hybrid DFT (HSE06) predicts that Rb$_{2}$AgInBr$_{6}$ in I4/m has a calculated minimum direct band gap of 1.81 eV.
hybrid DFT (HSE06) gives AgI in P3m1 a calculated minimum direct band gap of 1.96 eV. In experiments on AgI (P63mc), the band gap is 2.8 eV.
hybrid DFT (HSE06) gives full-Heusler Ba$_{2}$AuSb a calculated minimum direct band gap of 1.35 eV.
hybrid DFT (HSE06) gives Cr$_{2}$V$_{3}$Se$_{6}$ in R3 a calculated minimum direct band gap of 1.07 eV.
hybrid DFT (HSE06) gives Ba$_{2}$PdO$_{3}$ in Immm a calculated minimum direct band gap of 2.16 eV.
hybrid DFT (HSE06) gives Sr$_{2}$BiI in R$\bar{3}$m a calculated minimum direct band gap of 1.56 eV.
hybrid DFT (HSE06) predicts that NbSeBr in R3m has a calculated minimum direct band gap of 1.20 eV.
hybrid DFT (HSE06) predicts that ordered Rb<sub>0.5</sub>K<sub>1.5</sub>PtC<sub>2</sub> in P-3m1, trigonal has a calculated minimum direct band gap of 1.60 eV.
hybrid DFT (HSE06) predicts that K3Ag3Sb2 in I-43m has a calculated minimum direct band gap of 1.04 eV.
r2SCAN+rVV10 gives EuGaCl3 in Cmcm a calculated minimum direct band gap of 0.46 eV.
hybrid DFT (HSE06) predicts that NaAgS in C2/m has a calculated minimum direct band gap of 3.00 eV.
DFT (r2SCAN) gives orthorhombic CaHfO$_{3}$ a calculated minimum direct band gap of 5.04 eV.
hybrid DFT (HSE06) predicts that Cs2CeO3 in Cmc21 has a calculated minimum direct band gap of 4.05 eV.
hybrid DFT (HSE06) gives Rb$_{2}$Na$_{3}$TlSe$_{4}$ in P4$_{2}$/mcm a calculated minimum direct band gap of 1.80 eV.
r2SCAN+rVV10 predicts that Na$_{6}$CaSe$_{4}$ in P6$_{3}$mc has a calculated minimum direct band gap of 2.61 eV.
DFT (r2SCAN) predicts that LiMnF4 in P21/c has a calculated minimum direct band gap of 1.81 eV.
hybrid DFT (HSE06) gives SnClF$_{3}$ in P4/nmm a calculated minimum direct band gap of 3.95 eV.
hybrid DFT (HSE06) predicts that cubic Li$_{2}$S has a calculated minimum direct band gap of 5.39 eV and a density of 1.67 g/cm^3. As measured, it has a density of 1.66 g/cm³ (given as specific gravity).
DFT (r2SCAN) gives KInZrS$_{4}$ in P2$_{1}$/m a calculated minimum direct band gap of 1.43 eV.
hybrid DFT (HSE06) predicts that Y2Zn3N4 in P3m1 has a calculated minimum direct band gap of 2.19 eV.
DFT (r2SCAN) predicts that HgSiO$_{3}$ in Pnma has a calculated minimum direct band gap of 3.13 eV.
DFT (PBE) predicts that TlTmTe$_{2}$ in R$\bar{3}$m (remark: 4f levels left out) has a calculated minimum direct band gap of 1.54 eV.
r2SCAN+D4 gives CH5PO in P21/m a calculated minimum direct band gap of 5.61 eV.
hybrid DFT (HSE06) predicts that TlF in Pbcm has a calculated minimum direct band gap of 3.87 eV.